Calculations on HfNbC2 (P4/mmm) with DFT (r2SCAN) yield a volume of 11.8 Å³ per atom. Calculations on Hf2ZrS6 (P-3m1) ((0001) biaxial strain, ε = -2.25%) with PET-OMAD-S+D3(BJ) (machine-learned potential) yield a volume of 19.6 Å³ per atom. Calculations on Zn3P2O8 (C2/c) (under uniaxial strain of +1.6% in the [010] direction) with DFT-PBE yield a volume of 13.8 Å³ per atom. As measured, unstrained Zn3P2O8 (C2/c) has a volume of 12.80 Å³/atom (diffraction). Calculations on Te (Pm-3m) with DFT (LDA) yield a volume of 30.7 Å³ per atom. In the lab, Te (P3121) shows a volume of 34.00 Å³/atom (diffraction). Calculations on Ta2NbN3 (P-62m) with DFT-PBEsol yield a volume of 11.2 Å³ per atom. With rev-vdW-DF2, we obtain for GeGa2Te4 (R3m) ((0001) biaxial strain, ε = +1.6%) a volume of 27.5 Å³ per atom. Calculations on Sr3LaTaAl3O12 (Amm2) (under uniaxial strain of -1.6% in the [100] direction) with MACE-MPA-0 (machine-learned potential) yield a volume of 11.7 Å³ per atom. Calculations on 21R-SiC (R3m) (under uniaxial strain of -1% in the [1-100] direction) with EDIP (force field) yield a volume of 10.3 Å³ per atom. When unstrained SiC (P3m1) is measured, the volume is 10.35 Å³/atom (diffraction). Calculations on In2GaAl2Sb5 (Cm) ((001) biaxial strain, ε = -3%) with rSCAN yield a volume of 30.4 Å³ per atom. With DFT (LDA), we obtain for CaAg (Cmcm) a volume of 24.8 Å³ per atom. Experiment gives it a volume of 27.22 Å³/atom (diffraction). Calculations on Ti2NiCu (P21/m) (-0.75% uniaxial strain along [001]) with MACE-MPA-0 (machine-learned potential) yield a volume of 14.0 Å³ per atom. Calculations on TaW3S8 (Pmm2) ((010) biaxial strain, ε = -1%) with GFN1-xTB (tight binding) yield a volume of 16.6 Å³ per atom. Calculations on β-cristobalite SiO2 (Fd-3m) ((110) biaxial strain, ε = +2%) with PET-OMAD-S+D3(BJ) (machine-learned potential) yield a volume of 17.4 Å³ per atom. In experiments on unstrained SiO2 (Fd-3m), the volume is 15.04 Å³/atom (diffraction). Calculations on Ti4NiP (P4/mcc) (+0.75% biaxial strain in the (100) plane) with DFT-PBEsol yield a volume of 14.4 Å³ per atom. Calculations on ordered Zn0.5Cd0.5Te (P4/mmm) with DFT (r2SCAN) yield a volume of 26.1 Å³ per atom. Calculations on YScGaN3 (P3m1) with AM05 yield a volume of 11.7 Å³ per atom.